Formula & Space group & Case & Method & Remark & Result & lab value \\
\hline
cubic AlHf$_3$ & Pm$\bar{3}$n & using the Nb$_3$Al cell parameters & SG4 & - & density of states within about 0.2 eV of the Fermi level 0.991 states/eV per atom & - \\
Cd4Mg3S6Se & R3m & - & DFT-r2SCAN & - & computed smallest direct gap 2.039 eV & - \\
tetragonal Ga$_2$AuRh$_4$Fe & P4/mmm & (001) in-plane biaxial strain of +1.5% & PET-OMat-S (machine-learned potential) & doubtful: it relaxed to a cell whose proportions differ from the given one's by over 8% & energy relative to the unstrained cell 1.986 meV/atom; mean in-plane stress, positive in tension 1.505 GPa & - \\
monoclinic C$_{13}$H$_9$BrN$_2$O$_2$S & P2$_1$/c & - & r2SCAN+D3(BJ)-ATM & - & mean electron mass 7.21 m_e & - \\
monoclinic C$_2$N$_4$O$_4$Te$_3$ & C2/c & - & HSE06+D3 & - & computed smallest direct gap 1.320 eV & - \\
trigonal Mn$_3$MgSe$_2$Te$_2$ & P3m1 & using the MgZn$_3$Se$_2$Te$_2$ cell parameters & DFT-HSE06 & - & largest spin moment on one atom 4.534 μB & - \\
orthorhombic CdSr$_2$F$_6$ & Cmce & - & DFT-PBEsol & - & computed smallest direct gap 4.464 eV & - \\
cubic TiMg$_6$O$_8$ & Fm$\bar{3}$m & - & DFT-HSE06 & - & computed smallest direct gap 5.591 eV; hole mass (harmonic mean over directions) 1.953 m_e & - \\
cubic InAuPdZr & F$\bar{4}$3m & - & DFT-HSE06 & - & volume 19 Å³/atom & - \\
monoclinic C$_2$N$_4$O$_4$S$_3$ & C2/c & - & HSE06+D3 & - & lattice constant a 14.39 Å; lattice constant b 8.444 Å; lattice constant c 8.608 Å; density 1.953 g/cm³; mean distance to the nearest neighbour 1.370 Å; β of the conventional cell 128.6 ° & b = 8.436 Å (single crystal, 293 K, single-crystal X-ray diffraction, on the paper's own axes) \\
tetragonal Co$_2$Fe$_5$Mn & I4/mmm & - & DFT-PBEsol & - & volume 11 Å³/atom & - \\
monoclinic InAgOS & P2$_1$/c & using the AgGaOS cell parameters & HSE03 & - & computed band gap 1.1 eV & - \\